Computed values

At the PET-OMat-S (machine-learned potential) level, layered perovskite K2NiF4 (remark: not the ground state) shows a volume of 15.6 Å³/atom. As measured, it has a volume of 15.06 Å³/atom (diffraction).